Simulation summary

[DFT-HSE06] alpha-PbO (#129), uniaxial [001] strain of +3%: computed E_g = 1.99 eV [measured: unstrained PbO (tetragonal alpha-PbO, P4/nmm): band gap = 1.9 eV (optical measurement)]